We ran PBE+D3(BJ) on MoPtS4 (space group P-3m1) and found that its volume per atom is 18 Å^3/atom.
We ran DFT-PBEsol on N6 Nb5 Zr1 (space group R32, rhombohedral) (at 3 GPa) and found that its unit cell dimension a is 5.160 angstrom, its c is 16.44 angstrom, its theoretical density is 8.409 g/cc, its average nearest-neighbour interatomic distance is 2.176 angstrom, its shortest Nb–neighbor distance in the first coordination shell is 2.164 angstrom and its d_max from Nb to its first coordination shell is 2.204 angstrom.
When Bi3 In2 Sb1 (space group P-6m2, hexagonal) (biaxially strained by +1.5% in the (10-10) plane) is calculated with DFT-PBE, the c is 12.23 angstrom, the theoretical density is 8.305 g/cc, the average nearest-neighbour interatomic distance is 3.173 angstrom, the shortest Sb–neighbor distance in the first coordination shell is 3.191 angstrom, the d_max from Sb to its first coordination shell is 3.219 angstrom and the strain perpendicular to the (10-10) plane is -2.313 %.
When boron nitride (BN) (space group F-43m, cubic) (under biaxial strain of +3% in the (111) plane, other dimensions fixed) is calculated with DFT-PBEsol, the calculated min. direct gap is 8.214 eV. Experiment gives BN (hexagonal layered, P63/mmc) a smallest direct gap of 6.36 eV (film, 300 K, photocurrent excitation spectroscopy).
When gallium monosulfide (GaS) (space group P63/mmc, hexagonal) is calculated with DFT (LDA), the mean density of states in a window of roughly ±0.2 eV centred on EF is 0.273 states/eV per atom, the mean Fermi speed is 8.541 10⁵ m/s and the total energy with respect to the R-3m structure is 195.2 meV atom⁻¹.
We ran rigid-ion Morse (force field) on Ge1 O4 Si1 (space group I41md, tetragonal) (under uniaxial strain of -1% in the [110] direction) and found that its energy relative to the unstrained structure is 0.976 meV atom⁻¹ and its uniaxial stress (tension positive) is -3.511 GPa.
We ran PET-MAD-S 1.6 (machine-learned potential) on Sc2AlInN4 (space group Imma) (Imma order with 62% unlike pairs) and found that its heat of formation is -1.4 eV per atom.
We ran DFT (LDA) on Cl1 P1 Zr1 (space group P3m1, trigonal) (biaxially strained by +2.4% in the (0001) plane) and found that its lowest optical-branch frequency at the BZ center (negative for an imaginary mode) is 140.0 cm-1.
We ran DFT (r2SCAN) on Al2 Ga1 N4 Sc1 (space group Pm, monoclinic) (biaxially strained by +1.5% in the (010) plane) and found that its lowest optical-branch frequency at the BZ center (negative for an imaginary mode) is 150.5 cm-1, its average high-frequency dielectric constant is 5.152 and its direction-averaged n(0) is 2.270.
We ran PET-MAD-S 1.6+D3(BJ) (machine-learned potential) on BaPbF4 (space group P4/nmm) and found that its stiffness matrix element C44 is 14.12 GPa and its ν_VRH is 0.274.
When Co1 Ni4 Si10 (space group R-3m, rhombohedral) (under uniaxial strain of +0.75% in the [0001] direction) is calculated with SevenNet-0 (machine-learned potential), the energy relative to the unstrained structure is 0.184 meV atom⁻¹ and the uniaxial stress (tension positive) is 0.616 GPa.
We ran DFT-PBEsol on antifluorite dipotassium monoxide and found that its volume per atom is 21 Å^3/atom. Measurements on it find a volume of 22.22 Å³/atom (diffraction).